First-principles data

Q: What does AM05 give for FeRuLa2Si4 (space group Amm2) (remark: doubtful: it includes the strain energy of another functional's geometry)?
A: The enthalpy of formation is -0.8 eV per atom.

Q: What does SG4 give for Al2Li2SeS3 (space group P1) (P1-ordered, unlike-pair fraction 58%) (remark: doubtful: it includes the strain energy of another functional's geometry)?
A: The enthalpy of formation is -1.1 eV per atom.

Q: What does r²SCAN give for AgInSnTe4 (space group I-4)?
A: The enthalpy of formation is -0.3 eV per atom.

Task: estimate the r²SCAN result for Tl6OSe2 (space group P-3m1).
Answer: enthalpy of formation -0.5 eV per atom

Q: What does RPA@r²SCAN give for Al5Co2Ti (space group I4/mmm)?
A: The enthalpy of formation is -0.4 eV per atom.

Task: estimate the GGA-PBEsol result for GaSe (space group P63/mmc).
Answer: enthalpy of formation -0.3 eV per atom
When GaSe (P-6m2) is measured, the formation enthalpy is -159 kJ/mol (298 K).

Q: What does GGA-PBEsol give for Al7Ti3 (space group C2/m)?
A: The enthalpy of formation is -0.4 eV per atom.

Task: estimate the r²SCAN result for IrAlCo4Ti2 (space group P4/mmm).
Answer: enthalpy of formation -0.4 eV per atom

Q: What does BLYP give for CuW4Nb2Ta (space group R-3m) (remark: doubtful: it includes the strain energy of another functional's geometry)?
A: The enthalpy of formation is 0.1 eV per atom.

Task: estimate the vdW-DF-cx result for SnNbS2Se2 (space group P-3m1) (remark: doubtful: it includes the strain energy of another functional's geometry).
Answer: enthalpy of formation -0.7 eV per atom

Q: What does PET-OMat-S (machine-learned potential) give for AlHg2AgSe4 (space group I-42m)?
A: The enthalpy of formation is -0.4 eV per atom.

Task: estimate the RPA@r²SCAN result for Al5Ir2Ti (space group I4/mmm).
Answer: enthalpy of formation -0.7 eV per atom

Q: What does rVV10 give for Sn3TiSSe7 (space group P3m1)?
A: The enthalpy of formation is -0.5 eV per atom.

Q: What does r²SCAN give for Ni6GaZr (space group P4/mmm)?
A: The enthalpy of formation is -0.3 eV per atom.

Task: estimate the GGA-PBEsol result for Ca3NbAu4 (space group P4/mmm).
Answer: enthalpy of formation -0.5 eV per atom

Task: estimate the HSE result for Cs2CaSnO4 (space group P1).
Answer: enthalpy of formation -1.8 eV per atom

Q: What does LAK give for MoWTa2Se8 (space group P-6m2) (remark: doubtful: it includes the strain energy of another functional's geometry)?
A: The enthalpy of formation is -0.7 eV per atom.

Q: What does HSE give for Ag2InBS4 (space group I-4)?
A: The enthalpy of formation is -0.4 eV per atom.

Q: What does r²SCAN give for FeIrSe3 (space group Cmc21) (remark: doubtful: it includes the strain energy of another functional's geometry)?
A: The enthalpy of formation is -0.1 eV per atom.

Q: What does PET-MAD-S 1.6 (machine-learned potential) give for InLaPd2 (space group R-3m)?
A: The enthalpy of formation is -0.8 eV per atom.

Q: What does rev-vdW-DF2 give for Ti3Nb2S2Se8 (space group P3m1)?
A: The enthalpy of formation is -1.1 eV per atom.

Task: estimate the RPA@r²SCAN result for Ti2HfScN4 (space group P2/m).
Answer: enthalpy of formation -1.9 eV per atom

Task: estimate the GGA-PBEsol result for NbRh2Al6 (space group Fmmm).
Answer: enthalpy of formation -0.5 eV per atom

Q: What does MACE-MPA-0 (machine-learned potential) give for CoPtNiGa (space group P4/nmm)?
A: The enthalpy of formation is -0.3 eV per atom.

Q: What does optB88-vdW give for VTi3N2 (space group Imma) (remark: doubtful: it includes the strain energy of another functional's geometry)?
A: The enthalpy of formation is -1.3 eV per atom.

Task: estimate the HSE result for ordered GaP0.75As0.25 (space group R3m) (remark: doubtful: it includes the strain energy of another functional's geometry).
Answer: enthalpy of formation -0.5 eV per atom

Q: What does MACE-MPA-0 (machine-learned potential) give for Ti3VTe8 (space group R-3m) (remark: doubtful: it includes the strain energy of another functional's geometry)?
A: The enthalpy of formation is -0.6 eV per atom.

Q: What does optB88-vdW give for Al5PtCo4 (space group P4/mmm) (remark: doubtful: it includes the strain energy of another functional's geometry)?
A: The enthalpy of formation is -0.7 eV per atom.

Task: estimate the HSE result for AgNi2SbTe4 (space group I-42m) (remark: doubtful: it relaxed to a cell whose proportions differ from the given one's by over 8%).
Answer: enthalpy of formation 0.0 eV per atom

Q: What does HSE give for IrCoLaAsP (space group C222)?
A: The enthalpy of formation is -0.9 eV per atom.

Task: estimate the MACE-MPA-0 (machine-learned potential) result for GaMnCu2Se4 (space group I-42m).
Answer: enthalpy of formation -0.4 eV per atom

Task: estimate the rVV10 result for C12H8N2S4 (space group P-1).
Answer: enthalpy of formation 0.0 eV per atom